{"formula": "Ir4Cd", "sg": "R-3m", "xc": "vdW-DF", "volume [Å³/atom]": 15.9}
{"formula": "cubic Au1 Ga1 Li2", "sg": "F-43m", "case": "at 10 GPa", "xc": "DFT-LDA", "volume [Å³/atom]": 12.7, "experimental value": "Au1 Ga1 Li2 (F-43m) at ambient pressure: volume 14.81 Å³/atom (diffraction)"}
{"formula": "tetragonal Mg1 O4 Sr1 V1", "sg": "I4mm", "xc": "PET-OMat-S (machine-learned potential)", "remark": "doubtful: it relaxed to a cell whose proportions differ from the given one's by over 8%", "volume [Å³/atom]": 12.6}
{"formula": "tetragonal Cd1 F4 Pb1", "sg": "P4/mmm", "case": "-1.5% uniaxial strain along [110]", "xc": "SevenNet-l3i5 (machine-learned potential)", "volume [Å³/atom]": 15.7}
{"formula": "hexagonal As1 Ca4 K1 O3", "sg": "P-6m2", "case": "-3% biaxial strain in the (10-10) plane", "xc": "MACE-MPA-0 (machine-learned potential)", "volume [Å³/atom]": 23.4}
{"formula": "trigonal Al2 N1 P1", "sg": "P3m1", "case": "-2.4% uniaxial strain along [1-100]", "xc": "DFT (PBE)", "volume [Å³/atom]": 15.1}
{"formula": "TiP-type zirconium monoarsenide", "case": "started as P63/mmc", "xc": "DFT (PBEsol)", "volume [Å³/atom]": 19.8, "experimental value": "volume 20.16 Å³/atom (diffraction)"}
{"formula": "trigonal Al1 N2 W1", "sg": "P3m1", "xc": "SevenNet-0 (machine-learned potential)", "volume [Å³/atom]": 11.6}
{"formula": "cubic Pt1 Si1 Ta1", "sg": "F-43m", "case": "at 16 GPa", "xc": "r2SCAN meta-GGA", "volume [Å³/atom]": 16.6}
{"formula": "rhombohedral aluminum oxide (Al₂O₃)", "sg": "R3m", "case": "+1.5% uniaxial strain along [11-20]", "xc": "rigid-ion Morse (force field)", "volume [Å³/atom]": 8.8, "experimental value": "unstrained Al2O3 (R-3c): volume 8.47 Å³/atom (diffraction)"}
{"formula": "cubic strontium stannate", "xc": "DFT (PBEsol)", "volume [Å³/atom]": 13.6, "experimental value": "SrSnO3 (Pnma): volume 13.07 Å³/atom (diffraction)"}
{"formula": "cubic ordered BaHf₀.₅Zr₀.₅O₃", "sg": "Fm-3m", "case": "at 3 GPa", "xc": "DFT (PBEsol)", "volume [Å³/atom]": 14.3}